Task: estimate the PET-OMat-S (machine-learned potential) result for a neutral Cu-on-Al antisite in Nb<sub>2</sub>CuAl<sub>3</sub> (R-3m) (pure-element reservoirs, 24-atom supercell).
Answer: formation energy 0.2 eV

Task: estimate the vdW-DF-cx result for a (010)-oriented Ru<sub>2</sub>CoNiGe<sub>4</sub> surface (Cm) (3.7 Å thick film).
Answer: work function 4.7 eV

Q: What does DFT-PBEsol give for the (100) surface of HfRuSi (Pnma) (12.7 Å film)?
A: The work function is 4.8 eV.

Task: estimate the DFT-HSE06 result for a neutral In-on-Te antisite (site 1 of 3) in ordered In<sub>0.6</sub>Ga<sub>0.4</sub>Te (C2/m) (cell size N<sub>atoms</sub> = 30).
Answer: density of states within about 0.4 eV of the Fermi level 0.302 states/eV per atom

Q: What does DFT-HSE06 give for a neutral Y vacancy in Y2Ge2Bi (P4/mbm) (30-atom cell)?
A: The density of states within about 0.4 eV of the Fermi level is 0.380 states/eV per atom.

Q: What does DFT-PBEsol give for La<sub>3</sub>MnGaS<sub>7</sub> (P6<sub>3</sub>) (remark: not the ground state)?
A: The volume is 22 Å³/atom.
In the lab, it shows a volume of 22.68 Å³/atom (diffraction).

Task: estimate the DFT-r2SCAN result for LaCuZnGa<sub>2</sub> (I-4m2).
Answer: lattice constant a 4.296 Å and lattice constant c 10.26 Å

Task: estimate the N12-SX result for a (11-20)-oriented InAl<sub>3</sub>As<sub>3</sub>Sb surface (P3m1) (4.2 Å thick film).
Answer: ionization potential 5.7 eV

Task: estimate the HISS result for a (001)-cut slab of RhAsTe (t ≈ 12 Å, outermost As atoms replaced with Bi).
Answer: electron affinity 4.3 eV

Q: What does DFT-r2SCAN give for Ag<sub>2</sub>CdSiS<sub>3</sub>Se (Cm)?
A: The volume is 23 Å³/atom.

Task: estimate the DFT-PBEsol result for Fe<sub>8</sub>Co<sub>2</sub>Ni<sub>5</sub>Pt (C2/m) (distant dopant pair) (remark: doubtful: the cell, or its vacuum, may be too small for this result).
Answer: interaction energy of the pair (negative for attraction) -0.010 eV

Task: estimate the HSE03 result for a neutral missing Nb atom (site 3 of 3) in Nb<sub>7</sub>Pt (R-3m) (cell size N<sub>atoms</sub> = 32).
Answer: density of states within about 0.4 eV of the Fermi level 0.765 states/eV per atom